crystal & symmetry & functional & remark & B/G & longitudinal wave speed c$_L$ [km s⁻¹] & transverse elastic wave velocity v$_t$ [km s⁻¹] & average speed of sound [km s⁻¹] & θ$_D$ [K] & minimum lattice contribution to the thermal conductivity [W m⁻¹ K⁻¹] & experimental value \\
\hline
Co$_3$O$_8$Sn & P6$_3$mc, no. 186 & r²SCAN+U & - & 2.13 & 6.64 & 3.57 & 3.99 & 542 & 1.6 & - \\
SrGe3 & I4/mmm & r2SCAN & metallic, and in good metals electrons carry most of the heat & 1.46 & 4.15 & 2.48 & 2.75 & 289 & 0.63 & Debye temperature = 287 K (polycrystal, calorimetric, normal-state heat capacity) \\
AlAuNbNi & P4mm, no. 99 & r2SCAN & metallic, and in good metals electrons carry most of the heat & 3.07 & 4.92 & 2.35 & 2.64 & 320 & 0.89 & - \\
Br & Cmce & r²SCAN+rVV10 & - & 1.60 & 2.51 & 1.46 & 1.62 & 155 & 0.31 & Debye temperature = 111 K (solid, 0 to 20 K, calorimetric) \\
Y4SiAsSe2 & P2/m & r2SCAN & metallic, and in good metals electrons carry most of the heat & 1.48 & 5.29 & 3.16 & 3.49 & 358 & 0.76 & - \\
Al$_8$Cr$_4$Dy & I4/mmm, no. 139 & r2SCAN & metallic, and in good metals electrons carry most of the heat & 1.13 & 6.79 & 4.32 & 4.75 & 559 & 1.3 & - \\
CaLiSb & Pnma, no. 62 & r2SCAN & - & 1.29 & 4.51 & 2.78 & 3.07 & 314 & 0.66 & - \\
Sc3Hf2NbN6 & C2/m & r2SCAN & metallic, and in good metals electrons carry most of the heat & 1.42 & 7.70 & 4.64 & 5.13 & 681 & 1.9 & - \\